{"compound": "ordered Hf₃Te₀.₅Se₁.₅", "space_group": "Amm2", "method": "r²SCAN+rVV10", "D(E) averaged from about 0.2 eV below to about 0.2 eV above EF [states/eV per atom]": 0.319}
{"compound": "RbIF₆", "space_group": "R-3", "system": "same cell size and shape as CsIF₆", "method": "r²SCAN+D3(BJ)-ATM", "calculated VBM–CBM gap [eV]": 4.38}
{"compound": "CaNiZn4", "space_group": "P-6m2", "method": "GGA-PBEsol", "lowest optical-branch frequency at the BZ center (negative for an imaginary mode) [cm⁻¹]": 91.52, "phonon-limited in-plane resistivity ρab at 300 K [μΩ·cm]": 20.53, "c-axis resistivity due to electron-phonon scattering at 300 K [μΩ·cm]": 11.29, "e-ph coupling constant": 0.438, "electron mean free path at 300 K [nm]": 7.848}
{"compound": "copper gallium diselenide (CuGaSe₂)", "space_group": "I-42m", "method": "WC", "formation energy per atom [eV atom⁻¹]": -0.32, "lab value": "CuGaSe2 (I-42d): formation enthalpy = -316.6 kJ/mol"}
{"compound": "Ca2AuSi", "space_group": "Fm-3m", "method": "GGA-PBEsol", "D(E) averaged from about 0.2 eV below to about 0.2 eV above EF [states/eV per atom]": 0.506, "mean Fermi velocity ⟨vF⟩ [10⁵ m/s]": 5.997, "direction-averaged Drude plasma frequency [eV]": 4.979, "direction-averaged ρλ [10⁻¹⁶ Ω m²]": 14.49}
{"compound": "SnHf₂SiO₈", "space_group": "Cmmm", "system": "same cell size and shape as SnGe₂SiO₈", "method": "G0W0+BSE", "n(589 nm) with excitonic effects": 1.962}
{"compound": "rhodium silicide (RhSi)", "space_group": "P2₁3", "system": "same cell size and shape as CoSi", "method": "LDA (VWN)", "D(E) averaged from about 0.2 eV below to about 0.2 eV above EF [states/eV per atom]": 0.098}
{"compound": "Ag2BaSrSb2", "space_group": "P-4m2", "system": "on the lattice of Na2BaSrSb2", "method": "HSE06", "calculated lowest direct band-gap energy E_dir [eV]": 0.788}
{"compound": "Na₃LuCl₆", "space_group": "R3", "method": "GGA-PBEsol", "C13 [GPa]": 16.38, "C33 [GPa]": 31.64, "C44 [GPa]": 10.36, "Poisson's ratio (Voigt–Reuss–Hill average)": 0.323, "longitudinal acoustic velocity (polycrystalline average) [km s⁻¹]": 3.409, "polycrystalline shear wave velocity [km s⁻¹]": 1.744}
{"compound": "ordered BaSe₀.₂₅Te₀.₇₅", "space_group": "Pmmm", "system": "pressure: 1.5 GPa", "method": "HISS+SOC", "calculated lowest direct band-gap energy E_dir [eV]": 2.232}
{"compound": "CrB-type yttrium monosilicide", "space_group": "Cmcm", "system": "biaxially strained by -1.5% in the (100) plane", "method": "MACE-MPA-0 (machine-learned potential)", "average volume per atom [Å³/atom]": 21.2}
{"compound": "Ga3AlNAs3", "space_group": "Pm", "system": "-0.5% biaxial strain in the (001) plane", "method": "GFN1-xTB (tight binding)", "strain energy [meV atom⁻¹]": 0.404, "mean in-plane stress (negative in compression) [GPa]": -0.643}
{"compound": "magnesium orthotitanate (Mg₂TiO₄)", "space_group": "P-3m1", "method": "BEEF-vdW", "formation energy per atom [eV atom⁻¹]": -2.90, "lab value": "Mg2TiO4 (Fd-3m): formation enthalpy = -2164 kJ/mol, or -3.2046 eV/atom (298 K)"}
{"compound": "Ta₃VPt₄", "space_group": "I4/mmm", "method": "GGA-PBEsol", "formation energy per atom [eV atom⁻¹]": -0.64}
{"compound": "Ca₂NiSbO₆", "space_group": "Fm-3m", "method": "HSE12", "D(E) averaged from about 0.4 eV below to about 0.4 eV above EF [states/eV per atom]": 0.114, "highest Γ-point phonon frequency of the simulation cell [cm⁻¹]": 799.4}
{"compound": "BaV₂As₂O₁₁", "space_group": "R-3m", "method": "r²SCAN", "electron band mass [mₑ]": 0.78}
{"compound": "WCoCu", "space_group": "Imm2", "method": "HSE06", "average volume per atom [Å³/atom]": 12.3}
{"compound": "SrCaMg₄Zn₂Sn₂", "space_group": "Amm2", "method": "HSE12", "average volume per atom [Å³/atom]": 25.5}
{"compound": "HfZrV10", "space_group": "C2/m", "system": "-0.8% biaxial strain in the (001) plane", "method": "MACE-MPA-0 (machine-learned potential)", "strain energy [meV atom⁻¹]": 0.876, "mean in-plane stress (negative in compression) [GPa]": -1.179}
{"compound": "YZn₂AlGa", "space_group": "F222", "method": "LDA", "calculated VBM–CBM gap [eV]": 0.00}
{"compound": "MgCd₂ZnO₄", "space_group": "R3m", "method": "M06-2X", "calculated lowest direct band-gap energy E_dir [eV]": 4.437}
{"compound": "Ge4As3PSe4", "space_group": "P1", "method": "r²SCAN", "remark": "doubtful: it includes the strain energy of another functional's geometry", "GeAsSe–GePSe mixing energy (C2/m endmembers as reference) [meV atom⁻¹]": 3.176}
{"compound": "cotunnite-type stannous chloride", "method": "r²SCAN+rVV10", "average volume per atom [Å³/atom]": 26.0, "lab value": "volume = 26.49 Å³/atom (diffraction)"}
{"compound": "HfTiSi₂O₈", "space_group": "I-4m2", "method": "GGA-PBEsol", "arithmetic mean of the Voigt and Reuss shear moduli [GPa]": 110.1, "aggregate Young's modulus Y (VRH) [GPa]": 285.0, "highest Γ-point phonon frequency of the simulation cell [cm⁻¹]": 1055, "HfSiO₄–TiSiO₄ mixing energy (I41/amd endmembers as reference) [meV atom⁻¹]": 15.77, "Poisson's ratio (Voigt–Reuss–Hill average)": 0.295, "longitudinal acoustic velocity (polycrystalline average) [km s⁻¹]": 8.248}
{"compound": "CaZrIr2", "space_group": "P4/mmm", "system": "-4.5% biaxial strain in the (001) plane", "method": "r²SCAN", "strain energy [meV atom⁻¹]": 59.65, "mean in-plane stress (negative in compression) [GPa]": -11.41}
{"compound": "Mn₅Fe", "space_group": "P-62m", "method": "OFR2", "formation energy per atom [eV atom⁻¹]": 0.08}
{"compound": "ordered Mg₀.₅Cd₀.₅Se", "space_group": "R3m", "system": "same cell size and shape as MgZnSe₂", "method": "HSE06", "calculated VBM–CBM gap [eV]": 2.64}
{"compound": "SrLaAg₂Ge₂", "space_group": "P-3m1", "method": "HSE06", "remark": "doubtful: it relaxed to a cell whose proportions differ from the given one's by over 8%", "calculated VBM–CBM gap [eV]": 0.00}
{"compound": "Sc₂AlN₃", "space_group": "Cmcm", "method": "GGA-PBEsol", "directional harmonic mean hole mass ⟨1/mh*⟩⁻¹ [mₑ]": 0.397, "arithmetic mean of the Voigt and Reuss shear moduli [GPa]": 163.9, "aggregate Young's modulus Y (VRH) [GPa]": 393.8, "Poisson's ratio (Voigt–Reuss–Hill average)": 0.202, "longitudinal acoustic velocity (polycrystalline average) [km s⁻¹]": 10.15}
{"compound": "nickel diselenide (NiSe₂)", "space_group": "P-3m1", "method": "r²SCAN+D3(BJ)", "D(E) averaged from about 0.4 eV below to about 0.4 eV above EF [states/eV per atom]": 0.433}
{"compound": "Ba₂AgAuSb₂", "space_group": "Pc", "method": "r²SCAN", "lowest optical-branch frequency at the BZ center (negative for an imaginary mode) [cm⁻¹]": 43.48}
{"compound": "CsKAg₂O₄", "space_group": "C2", "system": "biaxially strained by -3% in the (001) plane", "method": "SevenNet-l3i5 (machine-learned potential)", "strain energy [meV atom⁻¹]": 6.171, "mean in-plane stress (negative in compression) [GPa]": -1.490}